Simulation summary

formula, symmetry, case, measured, functional, remark, result
Pb1 Pd2 Y2, "P4/mbm, No. 127", uniaxially strained by -0.5% along [001], unstrained Pb1 Pd2 Y2 (P4/mbm): volume = 21.95 Å³/atom (diffraction), PET-OMat-S (machine-learned potential), -, volume 22.8 Å^3/atom
GeSi3O8, P-4, +0.5% biaxial strain in the (001) plane, -, rigid-ion Morse (force field), doubtful, strain-induced change in total energy 0.325 meV atom⁻¹; mean in-plane stress σ∥ (positive = tensile) 0.577 GPa
C1 Pt1 Si1 Sn1, "P3m1, No. 156", -, -, rev-vdW-DF2, -, formation energy per atom 0.14 eV atom⁻¹
Zn3InAlO6, R3m, +1% biaxial strain in the (0001) plane, -, GGA-PBE, -, strain-induced change in total energy 1.809 meV atom⁻¹; mean in-plane stress σ∥ (positive = tensile) 2.378 GPa
Hf1 O2, "P42/nmc, No. 137", external pressure of 8 GPa, Hf1 O2 (phase not stated) at ambient pressure: band gap = 6.0 eV, HSE, -, calculated band-gap energy 6.28 eV
C1 N2 Nb2 Ta1, "C2/m, No. 12", external pressure of 8 GPa, -, PBE+rVV10L, -, density of states within about 0.4 eV of the Fermi energy 0.414 states/eV per atom
Sr2ZnMoO6, I4/m, -, -, HSE06@PBE, -, calculated lowest direct bandgap 4.335 eV
Mg1 S1, "P63mc, No. 186", (11-20)-plane biaxial strain: -0.75%, -, GGA-PBEsol, -, harmonic mean of the directional hole effective masses 0.699 m_e; strain-induced change in total energy 0.597 meV atom⁻¹; mean in-plane stress σ∥ (positive = tensile) -0.558 GPa
Be3 Hg1 S2 Se2, "Pmm2, No. 25", -, -, PBEsol+D3(BJ), -, harmonic mean of the directional hole effective masses 0.628 m_e
BiSb3SeTe5, Cm, -, -, r2SCAN+rVV10, doubtful: it includes the strain energy of another functional's geometry, formation energy per atom -0.17 eV atom⁻¹
In1 Mn1 Pt1, "P63/mmc, No. 194", -, -, r²SCAN, -, magnetization M 1.41 μB per atom
Mn2P2S3Te3, -, sheet, -, GGA-PBEsol, -, a 6.303 Å; average nearest-neighbor distance 2.300 Å; vertical height h between the lowest and highest atoms 3.279 Å; minimum first-shell coordination distance d_min of Mn 2.498 Å; longest Mn bond length in the first coordination shell 2.808 Å
O6 Sn1 Sr2 Ti1, "Fm-3m, No. 225", external pressure of 15 GPa, -, GLLB-SC, doubtful, harmonic mean of the directional hole effective masses 1.297 m_e
Hf1 Te2, "P-3m1, No. 164", -, -, optB88-vdW, -, volume 31.7 Å^3/atom
Ca2HfZrO6, Fm-3m, -, -, GGA-PBEsol, -, volume 13.6 Å^3/atom
Al1 Ga1 N1 P1, "P3m1, No. 156", -, -, GGA-PBEsol, -, lowest zone-center optical phonon frequency (negative if imaginary) 69.71 1/cm
GaSb, Fm-3m, -, -, GGA-PBEsol, -, density of states within about 0.2 eV of the Fermi energy 0.558 states/eV per atom; avg. Fermi velocity vF 11.82 10⁵ m/s
Ni3 Sb2 Sn2, "C2/m, No. 12", sheared by +1.5% between the [010] and [100] axes, -, SevenNet-0 (machine-learned potential), -, strain-induced change in total energy 0.226 meV atom⁻¹; shear stress component 0.256 GPa
WMo6, Fmmm, -3% biaxial strain in the (010) plane, -, PET-MAD-S 1.6 (machine-learned potential), -, strain-induced change in total energy 32.58 meV atom⁻¹; mean in-plane stress σ∥ (positive = tensile) -11.29 GPa
Bi1 Na1 O6 Ti2, "P4mm, No. 99", (001)-plane biaxial strain: +1%, -, r²SCAN, doubtful, electron effective mass m* 0.86 m_e
Pb4SSe3, Pmm2, started as Pm, -, MS2, doubtful: it includes the strain energy of another functional's geometry, formation energy per atom -0.51 eV atom⁻¹
Fe1 O3 S1 Sc2, "P-6m2, No. 187", spins antiparallel between neighbouring (0001) planes, -, GGA-PBEsol, -, density of states within about 0.4 eV of the Fermi energy 0.281 states/eV per atom; maximum site-projected spin moment 3.115 μB; E − EFM (reference started ferromagnetic) -0.24 meV per Fe atom
Li8 O3 S1, "P-42m, No. 111", -, -, GGA-PBEsol, -, formation energy per atom -1.46 eV atom⁻¹
Ba2 Nb1 O6 Ti1, "P4/mmm, No. 123", -, -, r²SCAN, -, mass per unit volume 6.383 g/cm3; average nearest-neighbor distance 2.182 Å; a 4.053 Å; length of lattice vector c 8.098 Å; mean distance d_avg of the 12 nearest atoms from the Ba site 2.866 Å
Mg1 Pb1 S1 Se1, "Pmm2, No. 25", -, -, r²SCAN, -, volume 30.4 Å^3/atom
In2 S1 Te1, "Fmmm, No. 69", "uniaxial ε_[001] = +1.6%, ε⊥ = 0", -, PBE0, -, calculated band-gap energy 1.00 eV
Ag1 B1 Se2, "Cm, No. 8", external pressure of 5 GPa, -, GGA-PBEsol, -, density of states within about 0.2 eV of the Fermi energy 0.353 states/eV per atom; avg. Fermi velocity vF 4.060 10⁵ m/s
Pd1 Se1 Te1, "P21/c, No. 14", uniaxially strained by +1.6% along [001], -, GGA-PBE, -, longest Te bond length in the first coordination shell 2.834 Å; mean ε_trans -0.839 %
Mg1 Pb1 Se2, "R-3m, No. 166", -, -, GGA-PBEsol, -, Hill-averaged shear modulus GH 30.69 GPa; Young's modulus (Voigt–Reuss–Hill average) 78.49 GPa; elastic stiffness constant C11 93.64 GPa; elastic stiffness constant C12 36.65 GPa; elastic stiffness constant C13 44.00 GPa
Ba1 F3 Li1, "Pm-3m, No. 221", sheared by +3% between the [110] and [001] axes, -, optB88-vdW, -, strain-induced change in total energy 2.012 meV atom⁻¹; shear stress component 1.580 GPa
Cd1 Mg1 S1 Se1, "P3m1, No. 156", -, -, MACE-MPA-0 (machine-learned potential), -, formation energy per atom -0.98 eV atom⁻¹
MnNiAs2, P-3m1, -2.4% biaxial strain in the (0001) plane, -, GGA-PBE, not the ground state, a 3.488 Å; length of lattice vector c 5.547 Å; mass per unit volume 7.487 g/cm3; average nearest-neighbor distance 2.431 Å; minimum first-shell coordination distance d_min of Ni 2.417 Å; longest Ni bond length in the first coordination shell 2.774 Å